DFT results

When BaYAuTe3 (space group P21/m) is calculated with PBEsol, the theoretical smallest direct gap is 0.351 eV.
We ran r2SCAN on Au3NbTe4 (space group P-43m, #215) and found that its theoretical smallest direct gap is 1.362 eV.
We ran LAK on LiAsSe2 (space group R3m, #160) and found that its theoretical smallest direct gap is 1.547 eV. When LiAsSe2 (Cc) is measured, the band gap is 1.06 eV (powder).
When In4AsPSb2 (space group Cm) (+2.4% shear strain between [010] and [100]) is calculated with r2SCAN0 (remark: doubtful: the step to a band edge, which was taken from another method's bands, may not hold here), the theoretical smallest direct gap is 1.211 eV.